DFT results

compound, symmetry, system, theory, remark, result, lab value
monoclinic tin tantalum niobium oxide SnTaNbO6, Cm, -0.5% (001) biaxial strain, r²SCAN, -, energy difference ΔE with respect to the unstrained lattice 0.415 meV per atom; mean in-plane stress (negative in compression) -0.902 GPa, -
monoclinic palladium selenite, P21/m, -2.4% (001) biaxial strain, rVV10, -, lowest zone-center optical phonon frequency (negative if imaginary) 95.07 1/cm, -
Pt2IBr3, P1, -, r²SCAN, -, maximum first-shell I–neighbour separation r_max 2.618 Å, -
Rh7Ga, Fm-3m, -, r2SCAN+SOC, -, density of states within about 0.2 eV of the Fermi energy 1.000 states/eV per atom, -
tetragonal NiAg4Al5 intermetallic, P4/mmm, -, LDA (VWN), -, density of states within about 0.2 eV of the Fermi energy 0.330 states/eV per atom, -
CsLi2AsBr6, R-3, -, GGA-PBEsol, -, θ_D from the mean sound velocity 145.0 K, -
monoclinic potassium lithium platinum oxide K2Li2PtO4, C2/m, -, LDA, doubtful, m_h* (harmonic average over directions) 2.625 m_e, -
LiNbO3-type ZnGeO3, R3c, -, r²SCAN, -, "density ρ 6.516 g/cm3; mean NN distance 1.892 Å; lattice parameter a 5.016 Å; lattice parameter c 13.05 Å; ⟨d_NN⟩ (Ge site, 6-fold coordination) 1.911 Å", -
tetragonal tantalum titanium silicide TaTiSi, I4/mmm, -, HISS, -, density of states within about 0.2 eV of the Fermi energy 0.354 states/eV per atom, -
tetragonal Cs2KRbCa4Sb4, I4mm, -1.5% uniaxial strain parallel to [100], r2SCAN+D4, -, one-third of the trace of the high-frequency dielectric tensor 5.495; mean long-wavelength refractive index 2.344, -
triclinic Li2InAlSeS3, P1, +1.6% (001) biaxial strain, r²SCAN, without LO-TO splitting, highest-frequency Γ mode without LO–TO splitting 430 1/cm, -
cubic ZrVCr4 intermetallic, F-43m, -, MACE-MPA-0 (machine-learned potential), -, volume per atom 14 Å³/atom, -
monoclinic indium aluminum gallium oxide InAlGa2O6, Cm, -, HSE, -, volume per atom 11 Å³/atom, -
rhombohedral In2Al3P2Sb3, R3m, -, mBEEF, doubtful: the gap is so narrow that the bands may be inverted, electron effective mass 0.12 m_e, -
orthorhombic Nb4Mo3Ir intermetallic, Pmmm, -, HSE, -, lowest zone-center optical phonon frequency (negative if imaginary) 100.3 1/cm, -
trigonal lutetium indium gallium nitride LuIn6GaN8, P3m1, -, PET-OMAD-S (machine-learned potential), -, lowest zone-center optical phonon frequency (negative if imaginary) 33.61 1/cm; average κ_L at room temperature 30.31 W/(m·K); lattice contribution to the thermal conductivity normal to the c axis at room temperature 36.27 W/(m·K); c-axis lattice thermal conductivity at room temperature 18.37 W/(m·K); direction-averaged lattice contribution to the thermal conductivity at room temperature with every element isotopically pure 30.57 W/(m·K), -
YCoIn5, P4/mmm, -, vdW-DF-C09, -, ΔE_f -0.3 eV atom⁻¹, -
trigonal strontium zinc arsenide Sr2ZnAs2, P3m1, -, vdW-DF-cx, -, lowest zone-center optical phonon frequency (negative if imaginary) 61.65 1/cm, -
L10 FePt, P4/mmm, -, GGA-PBEsol, -, volume per atom 13 Å³/atom, volume = 13.80 Å³/atom (diffraction)
trigonal boron monoselenide, P-3m1, -, PET-MAD-S 1.6+D3(BJ) (machine-learned potential), -, average κ_L at room temperature 71.05 W/(m·K); lattice contribution to the thermal conductivity normal to the c axis at room temperature 103.9 W/(m·K); c-axis lattice thermal conductivity at room temperature 5.380 W/(m·K); direction-averaged lattice contribution to the thermal conductivity at room temperature with every element isotopically pure 140.2 W/(m·K), -
tetragonal Hf4ZrTiSn2 intermetallic, I4/mmm, -, PET-OMat-S (machine-learned potential), -, B_0 104 GPa, -
hexagonal CrCo2 intermetallic, P63/mmc, -, HSE, -, volume per atom 10 Å³/atom, -
tetragonal bismuth oxyselenide, I4/mmm, +1.5% uniaxial strain parallel to [001], TM, -, computed minimum direct band gap 1.559 eV, -
orthorhombic scandium zirconium nitride Sc2ZrN2, Immm, -, mBEEF, -, density of states within about 0.2 eV of the Fermi energy 0.496 states/eV per atom, -